DFT results

tetragonal CuNa5O2Te (P4/mmm) was studied in mTASK, where its calculated E_gap equals 3.3 eV.

In experiments on AgAlTe2 (I-42d), the band gap is 2.3 eV. rhombohedral AgAlTe2 (R-3m) was studied in r2SCAN meta-GGA, where its calculated E_gap equals 0.0 eV.